{"formula": "NiThSe3", "sg": "Pnma", "xc": "r²SCAN", "largest atomic moment [μB]": 1.24, "magnetisation [T]": 0.00, "lead of parallel spins over the best other order [meV per magnetic atom]": -185}
{"formula": "LiMnTiBr6", "sg": "C2", "xc": "r2SCAN+U+rVV10", "remark": "the magnetic order is undecided", "largest atomic moment [μB]": 4.55, "magnetisation [T]": 0.30, "lead of parallel spins over the best other order [meV per magnetic atom]": 0.0}
{"formula": "KNb3O2N4", "sg": "C2/c", "xc": "r2SCAN+rVV10", "density [g/cm³]": 4.63, "energy above competing phases [meV/atom]": 55, "cohesive energy [eV/atom]": 6.25}
{"formula": "SrAlGeH", "sg": "P3m1", "xc": "r²SCAN", "density [g/cm³]": 4.02, "energy above competing phases [meV/atom]": -60, "cohesive energy [eV/atom]": 3.51}
{"formula": "silver selenide", "sg": "Cmcm", "xc": "r²SCAN", "density [g/cm³]": 8.48, "energy above competing phases [meV/atom]": 51, "cohesive energy [eV/atom]": 2.84, "states at Fermi level [per eV per atom]": 0.10, "experiment": "Ag2Se (P212121): density = 8.216 g/cm³ (288 K), cohesive energy = 2.91 eV per atom (heats of formation)"}
{"formula": "Tl2CuNiCl6", "sg": "P4/mmm", "xc": "r²SCAN", "volume [Å³/atom]": 23}
{"formula": "Cs7Cu2Cl11", "sg": "P-1", "xc": "r2SCAN+rVV10", "formation energy [eV/atom]": -1.9}
{"formula": "Fe2TiGa", "sg": "Fm-3m", "xc": "r²SCAN", "magnetic moment [μB/atom]": 0.9}
{"formula": "Cu2ZnB2S5", "sg": "P1", "xc": "HSEsol", "formation energy [eV/atom]": -0.6}
{"formula": "NaLiO", "sg": "P4/nmm", "xc": "r2SCAN+rVV10", "formation energy [eV/atom]": -1.7}
{"formula": "Ca2CdP2", "sg": "Cmc21", "xc": "HSE06", "magnetic moment [μB/atom]": 0.0}
{"formula": "Na2ZrS3", "sg": "Immm", "xc": "rev-vdW-DF2", "magnetic moment [μB/atom]": 0.0}
{"formula": "IrTeBr", "sg": "P63mc", "xc": "r2SCAN+rVV10", "density [g/cm³]": 8.69, "cohesive energy [eV/atom]": 4.17}
{"formula": "Ti2VH6", "sg": "I4/mmm", "xc": "PBE", "magnetic moment [μB/atom]": 0.0}
{"formula": "CsSnI2Cl", "sg": "Cm", "xc": "r²SCAN", "magnetic moment [μB/atom]": 0.0}
{"formula": "LiCuO", "sg": "I4/mmm", "xc": "HSE06", "volume [Å³/atom]": 11, "experiment": "volume = 11.50 Å³/atom (diffraction)"}
{"formula": "Cs3CoCl5", "sg": "I4/mcm", "xc": "PBE", "volume [Å³/atom]": 36, "experiment": "volume = 32.97 Å³/atom (diffraction)"}
{"formula": "CsLiHfO3", "sg": "Cmcm", "xc": "G0W0@r2SCAN (with r2SCAN's spin-orbit coupling added)", "calculated least direct gap by G0W0 with spin-orbit coupling [eV]": 6.99, "calculated excess of the least direct gap over the band gap by G0W0 with spin-orbit coupling [eV]": 0.09}
{"formula": "K2NaTi3Se8", "sg": "R-3m", "xc": "r²SCAN", "density [g/cm³]": 3.78, "energy above competing phases [meV/atom]": 78, "cohesive energy [eV/atom]": 3.90, "states at Fermi level [per eV per atom]": 0.34}
{"formula": "YFe2Co", "sg": "R-3m", "xc": "r²SCAN", "largest atomic moment [μB]": 2.76, "magnetisation [T]": 1.12, "size of the spin polarisation at Fermi level [%]": 18, "lead of parallel spins over the best other order [meV per magnetic atom]": 98}
{"formula": "KAgPdF6", "sg": "I-4", "xc": "r2SCAN+rVV10", "energy above competing phases [meV/atom]": 25}
{"formula": "LuRu2Si2", "sg": "I4/mmm", "xc": "r²SCAN", "bulk modulus [GPa]": 171}
{"formula": "LiMn(O2)(PO4)", "sg": "P42/m", "xc": "HSE06", "largest atomic moment [μB]": 2.65, "magnetisation [T]": 0.00, "lead of parallel spins over the best other order [meV per magnetic atom]": -23}
{"formula": "Cs2Pd3S4", "sg": "Fmmm", "xc": "PBE", "volume [Å³/atom]": 28, "experiment": "Cs2Pd3S4 (C2/m): volume = 25.94 Å³/atom (diffraction)"}